| Compound | Space group | System | Method | Atomic volume [Å³ per atom] | experiment |
|---|---|---|---|---|---|
| AlCuAsCl | #160 | (0001) biaxial strain, ε = +2.4% | vdW-DF-cx | 23 | - |
| ordered Ga$_{1.5}$Al$_{0.5}$O$_3$ | #8 | uniaxially strained by -2.4% along [010] | PET-OMAD-S (machine-learned potential) | 10 | - |
| CoPd$_3$B$_4$ | #6 | - | DFT-PBEsol | 10 | - |
| A-type gadolinium oxide | - | (0001) biaxial strain, ε = -1% | PET-OMat-S (machine-learned potential) | 14 | unstrained Gd2O3 (Ia-3): volume = 15.70 Å³/atom (diffraction) |
| VAgGe$_2$O$_6$ | #15 | - | PBE+U | 13 | - |
| W$_2$Ta | #69 | (001) biaxial strain, ε = -0.75% | DFT (LDA) | 16 | - |
| cubic perovskite potassium tantalate | - | - | rVV10 | 13 | volume = 12.69 Å³/atom (298 K, diffraction) |
| Ge3N4 | I-43d | - | PBE+rVV10L | 11 | - |